Compound & Symmetry & System & Theory & Cell volume per atom [Å^3/atom] & observed \\
\hline
rock-salt ZrN & Fm-3m & -1.6% biaxial strain in the (111) plane & LAK & 12.2 & unstrained ZrN (Fm-3m): volume = 11.99 Å³/atom (diffraction) \\